First-principles data

Task: estimate the optB86b-vdW result for B5 P6 Sb1 (Amm2).
Answer: calculated band gap 0.00 eV

Q: What does DFT-PBE give for In2Ga3AlN6 (Cm) (+2.4% biaxial strain in the (100) plane, other dimensions held)?
A: The calculated band gap is 0.79 eV.

Q: What does DFT-r2SCAN give for Mo1 O6 Tl2 (P-31m) (using the In2MoO6 cell parameters)?
A: The calculated band gap is 1.67 eV.

Q: What does HSE06@PBE give for cubic BaZrO3 (Pm-3m) (initial symmetry R3m)?
A: The calculated band gap is 5.06 eV.
Experiment gives BaZrO3 (Pm-3m) an optical gap of 4.76 eV (assuming an indirect gap, at an unstated temperature, from a Tauc plot of transmission, on a single crystal).

Task: estimate the HSE06@PBE result for rutile GeO2 (P42/mnm) (+0.75% uniaxial strain along [001]).
Answer: calculated band gap 3.33 eV
In experiments on unstrained GeO2 (rutile, P42/mnm), the band gap is 4.6 eV (single crystal, spectroscopic ellipsometry).

Q: What does DFT-PBEsol give for Y2InGaO6 (R3) (on the lattice of Sc2InGaO6)?
A: The calculated band gap is 3.93 eV.

Q: What does HSE06@PBE give for double perovskite LiLa2RuO6 (remark: not the ground state)?
A: The calculated band gap is 2.22 eV.

Q: What does DFT-HSE06 give for Cl4 Ti1 (C2/c)?
A: The calculated band gap is 3.64 eV.

Q: What does DFT-PBE give for rock-salt TlI?
A: The calculated band gap is 2.22 eV.
In experiments on TlI (Cmcm), the band gap is 2.87 eV (single crystal, 2 K, polarised reflectance).

Q: What does DFT-r2SCAN give for α-CsCl (Pm-3m)?
A: The calculated band gap is 5.91 eV.
In experiments on CsCl (Pm-3m), the band gap is 8.3 eV (CsCl type, mostly low-temperature values).

Task: estimate the PBEsol0 result for Cl8 Ga1 Ta1 (P2).
Answer: calculated band gap 4.65 eV

Task: estimate the LAK result for Hf1 O6 Sn1 Sr2 (C2/m).
Answer: calculated band gap 4.90 eV

Q: What does DFT-PBE give for WTiV2O8 (P2/m)?
A: The calculated band gap is 0.00 eV.

Task: estimate the GW (G₀W₀@PBE) result for H6 Pt1 Rb2 (Fm-3m).
Answer: calculated band gap 6.46 eV

Q: What does PBEsol+U give for LiNbO3-type ZnGeO3 (R3c)?
A: The calculated band gap is 1.96 eV.

Q: What does HSE06@PBE give for Al1 As3 Ga2 (Imm2) ((001) in-plane biaxial strain of +1.6%)?
A: The calculated band gap is 1.36 eV.

Task: estimate the DFT-r2SCAN result for rutile VO2 (P42/mnm) (opposite spins on successive (110) layers).
Answer: calculated band gap 0.00 eV
In experiments on VO2 (phase not stated), the band gap is 0.67 eV (semiconducting state, below transition).

Task: estimate the GW (G₀W₀@LDA) result for 1T-HfS2 (P-3m1) (+0.8% biaxial strain in the (0001) plane).
Answer: calculated band gap 1.93 eV
As measured, unstrained HfS2 (CdI2-type layered hexagonal, P-3m1) has a band gap of 2.01 eV (single crystal, 300 K, optical absorption).

Task: estimate the HSE06@PBE result for a sheet of Ga1 Se1.
Answer: calculated band gap 2.96 eV

Task: estimate the DFT (LDA) result for kesterite Cu2ZnSnSe4 (I-4) (uniaxial strain ∥ [110]: +1%).
Answer: calculated band gap 0.00 eV
As measured, unstrained Cu2ZnSnSe4 (kesterite, I-4) has a band gap of 1.05 eV (300 K, direct).

Q: What does GW (G₀W₀@PBE) give for ice VIII (H2O) (I41/amd) (+1% biaxial (001) strain at constant perpendicular cell length)?
A: The calculated band gap is 8.56 eV.
As measured, unstrained H2O (ice, P63/mmc) has an optical gap of 7.4 eV (ultraviolet absorption edge).

Q: What does DFT-PBE give for As2 Cl1 Co2 P1 (P21) (+1.2% shear deformation between [001] and [010])?
A: The calculated band gap is 0.00 eV.

Q: What does GLLB-SC give for fluorite-type SiO2 (Fm-3m)?
A: The calculated band gap is 4.18 eV.
In the lab, SiO2 (P3221) shows an optical gap of 8.5 eV (the onset of absorption, not the exciton's peak, at 80 K, by optical absorption, on a single crystal).

Q: What does HSE06@PBE give for Pb3GeO4 (Cm) (on the lattice of Sn3GeO4)?
A: The calculated band gap is 2.29 eV.

Q: What does DFT-HSE06 give for Al1 Ga1 N2 (P3m1)?
A: The calculated band gap is 4.23 eV.

Task: estimate the B3LYP result for SbBN2 (C2/m) (+1.2% biaxial strain in the (100) plane).
Answer: calculated band gap 1.15 eV

Task: estimate the RPBE result for Mn1 Re1 Sb2 Yb1 (P3m1).
Answer: calculated band gap 0.00 eV

Task: estimate the MS2 result for Co2 Ge1 Pd2 Si3 (Pm).
Answer: calculated band gap 0.00 eV

Q: What does HSE03 give for S1 Se1 Zn2 (P3m1) (uniaxial strain ∥ [11-20]: +4.5%)?
A: The calculated band gap is 2.16 eV.

Task: estimate the DFT-r2SCAN result for GaAlSe3 (Cm).
Answer: calculated band gap 1.13 eV

Task: estimate the DFT-PBEsol result for CsRbGa6 (Cm) (+5.4% shear strain between [010] and [100]) (remark: doubtful: the k-points may have missed a band edge, or a crossing of bands).
Answer: calculated band gap 0.21 eV

Task: estimate the HSE06@PBE result for AlBAs2 (I212121) (-3% uniaxial strain along [001]).
Answer: calculated band gap 1.21 eV